Calculated properties

Re5WNb2N12 (P321); DFT-PBEsol; volume 11 Å^3/atom
Al2RuLi (P4/mmm); DFT-PBEsol; volume 14 Å^3/atom
OsRu3P4 (Pm); DFT-r2SCAN; volume 14 Å^3/atom
manganosite (manganous oxide); r2SCAN+U; volume 11 Å^3/atom [lab value: volume = 10.97 Å³/atom (diffraction)]
In2AsSe (P-3m1); r2SCAN+rVV10; volume 29 Å^3/atom
Nb6O (Pmma); DFT-r2SCAN; volume 16 Å^3/atom
Pt5TiSi (P4/mmm); DFT-r2SCAN; volume 15 Å^3/atom
Al25Y2N27 (P3m1); DFT-r2SCAN; volume 11 Å^3/atom
MoVAuO6 (P2_1/m); r2SCAN+U; volume 15 Å^3/atom
manganese metatitanate (R3c); DFT-HSE06; volume 11 Å^3/atom [lab value: MnTiO3 (R-3): volume = 10.89 Å³/atom (diffraction)]
Bi7AgK24Cl48 (P-1); HSEsol; volume 31 Å^3/atom
Mo14Rb4N21 (P-6); DFT-r2SCAN; volume 13 Å^3/atom
BiPb2TlTe4 (P4/mmm); DFT-r2SCAN; volume 34 Å^3/atom
Cu3SbTe4 (I-42m); DFT-r2SCAN; volume 28 Å^3/atom
GaInN2 (Pna2_1); DFT-HSE06; volume 13 Å^3/atom
Sn2GeO6 (P321); DFT-r2SCAN; volume 11 Å^3/atom
Ti5Pb2O12 (P2_1/m); r2SCAN+U+rVV10; volume 20 Å^3/atom
Y16CuSi11 (P-4); DFT-r2SCAN; volume 24 Å^3/atom
chalcopyrite-type zinc silicon diphosphide; DFT-HSE06; volume 19 Å^3/atom
Ta4IrRhIn2Bi8O28 (P1); DFT-HSE06; volume 14 Å^3/atom
LiCuO2 (I41/amd); r2SCAN+U; volume 9 Å^3/atom
Ta7RuLa8O31N (P1); DFT-r2SCAN; volume 14 Å^3/atom
GaFe3Ba8S16 (Pm); r2SCAN+rVV10; volume 26 Å^3/atom
Cu2Sr8Li2NaSi4Cl5 (P2/m); r2SCAN+rVV10; volume 26 Å^3/atom
LiAsN2 (I-42d); r2SCAN+rVV10; volume 11 Å^3/atom
SnGe4Si (P4_2/n); r2SCAN+rVV10; volume 24 Å^3/atom
CrAl2C2 (I-42d), no spin; DFT-r2SCAN; volume 11 Å^3/atom
sulvanite-type copper vanadium telluride; r2SCAN+rVV10; volume 25 Å^3/atom
AlLaCaGeO6 (Pc); DFT-r2SCAN; volume 11 Å^3/atom
Sn2In3Cu3Pt2Hf5 (Cm); DFT-r2SCAN; volume 20 Å^3/atom
Nb5SbSe3 (P42/m), no spin; r2SCAN+rVV10; volume 19 Å^3/atom
InAl2N3 (Cmc21); DFT-r2SCAN; volume 12 Å^3/atom